DFT results

According to r2SCAN meta-GGA, ScAgSn2 in P4/mmm has a cell volume per atom of 21.6 Å^3/atom. According to r2SCAN meta-GGA, cubic HgIn2O4 in #227 has a cell volume per atom of 14.3 Å^3/atom. According to r2SCAN meta-GGA, orthorhombic HoPtAl in #62 has a cell volume per atom of 19.2 Å^3/atom. At the r2SCAN meta-GGA level, tetragonal AgCuZnSnTe4 in #82 shows a cell volume per atom of 30.4 Å^3/atom. According to rev-vdW-DF2, monoclinic FeSbSe in #14 has a cell volume per atom of 18.1 Å^3/atom. At the r²SCAN+rVV10 level, trigonal TlSn2Se3 in #164 shows a cell volume per atom of 27.1 Å^3/atom. At the r2SCAN meta-GGA level, monoclinic Ti8O13 in #12 (no spin) shows a cell volume per atom of 10.8 Å^3/atom. At the r2SCAN meta-GGA level, trigonal TiRuSbO6 in #149 shows a cell volume per atom of 10.7 Å^3/atom. According to r2SCAN meta-GGA, orthorhombic LaIr2B2 in #70 has a cell volume per atom of 15.3 Å^3/atom. At the r2SCAN meta-GGA level, La4In4O11 in P1 shows a cell volume per atom of 14.7 Å^3/atom. According to r2SCAN meta-GGA, monoclinic Be2Ge2AsP3 in #5 has a cell volume per atom of 18.0 Å^3/atom. At the r2SCAN meta-GGA level, tetragonal Ca2Pt7InP3 in #119 shows a cell volume per atom of 17.1 Å^3/atom. At the r²SCAN+U level, monoclinic Li3Al2CrO6 in #12 shows a cell volume per atom of 8.3 Å^3/atom. At the r2SCAN meta-GGA level, orthorhombic ThAl in #63 shows a cell volume per atom of 27.0 Å^3/atom. At the r2SCAN meta-GGA level, monoclinic Ni3Ge4 in #12 shows a cell volume per atom of 14.0 Å^3/atom. At the r2SCAN meta-GGA level, trigonal AlGeO3 in #162 shows a cell volume per atom of 11.7 Å^3/atom. At the vdW-DF-cx level, tetragonal Ta3NbSe2 in #99 shows a cell volume per atom of 18.4 Å^3/atom. According to r2SCAN meta-GGA, Li2SnN2 in P-3m1 has a cell volume per atom of 10.0 Å^3/atom. According to r²SCAN+rVV10, monoclinic ZrTiS6 in #6 has a cell volume per atom of 19.8 Å^3/atom. According to r2SCAN meta-GGA, orthorhombic GaVO4 in #63 has a cell volume per atom of 11.4 Å^3/atom. According to r²SCANh, Mg2Si2Sb3P in C2 has a cell volume per atom of 27.3 Å^3/atom. According to r²SCAN+U, monoclinic Sr7Mn7O20 in #10 has a cell volume per atom of 11.5 Å^3/atom. At the r2SCAN meta-GGA level, MAX-phase Hf2GeC shows a cell volume per atom of 15.8 Å^3/atom. When BaZrO3 (Pm-3m) is measured, the volume is 14.73 Å³/atom (diffraction). According to r²SCAN+rVV10, orthorhombic BaZrO3 in #74 has a cell volume per atom of 14.7 Å^3/atom. According to HSE06 hybrid DFT, Sc3InN2 in P63/mmc has a cell volume per atom of 15.1 Å^3/atom. According to r2SCAN meta-GGA, Zn2GeS4 in I-42m has a cell volume per atom of 21.2 Å^3/atom. According to DFT (PBEsol), Ni3Sn-type Ti3In has a cell volume per atom of 17.5 Å^3/atom. According to r²SCAN+rVV10, monoclinic Ca6Bi3O in #9 has a cell volume per atom of 33.0 Å^3/atom. At the r2SCAN meta-GGA level, monoclinic NaCa3Si2N5 in #15 shows a cell volume per atom of 12.8 Å^3/atom. According to r2SCAN meta-GGA, orthorhombic Ca3Bi2O7 in #36 has a cell volume per atom of 14.8 Å^3/atom. According to DFT (PBEsol), tetragonal SrRh2P2 in #139 has a cell volume per atom of 17.8 Å^3/atom. According to rev-vdW-DF2, hexagonal NbMoS4 in #187 has a cell volume per atom of 18.3 Å^3/atom.